* Sc2InAlO6 (Cm): DFT (PBEsol) formation energy per atom -2.90 eV per atom
* Ge4SSe3 (Pm), -1% biaxial strain in the (001) plane: rev-vdW-DF2 cell length a 4.327 Å, lattice parameter b 3.801 Å, c lattice constant 10.92 Å, density 5.174 g/cm^3, average nearest-neighbor distance ⟨d$_{NN}$⟩ 2.539 Å, shortest center-to-vertex distance in the Ge coordination polyhedron 2.439 Å
* rhombohedral alumina (R-3): DFT (PBE) formation energy per atom -2.91 eV per atom; vs expt.: Al2O3 (phase not stated): formation enthalpy = -3.474 eV/atom (298.15 K)
* tetragonal strontium calcium manganese oxide SrCaMn$_2$O$_6$ (P4/mmm): DFT (PBE) (remark: not the ground state) magnetization M 0.60 Bohr magnetons per atom
* orthorhombic lithium nickel vanadate (Cmcm), sheared by +3.6% between the [010] and [100] axes: PET-OMat-S (machine-learned potential) energy relative to the unstrained structure 2.115 meV atom⁻¹, τ 1.718 GPa
* trigonal W$_2$Re$_2$SSe$_7$ (P3m1): r²SCAN+D3(BJ) volume per atom 20.0 Å3/atom
* tetragonal lead aluminum titanium oxide PbAl$_2$TiO$_6$ (I-42m): mBJ computed minimum direct band gap 1.387 eV
* Ge (P43212), +2.4% uniaxial strain along [110]: DFT (PBE) volume per atom 21.9 Å3/atom; vs expt.: unstrained Ge (P43212): volume = 20.45 Å³/atom (diffraction)
* trigonal yttrium gallium aluminum nitride Y$_2$GaAlN$_4$ (P3m1): HSEsol computed electronic band gap 2.20 eV
* Ni3Zn3Sn2 (Pmm2): DFT (LDA) density of states within about 0.2 eV of the Fermi energy 0.449 states/eV per atom
* trigonal mercury telluride (P3$_2$21): DFT (PBE) computed minimum direct band gap 0.765 eV; vs expt.: HgTe (zincblende, F-43m): band gap = 0.0 eV (298 K, zero-gap, direct)
* covellite copper(II) sulfide (P6$_3$/mmc): DFT (PBEsol) density of states within about 0.4 eV of the Fermi energy 0.300 states/eV per atom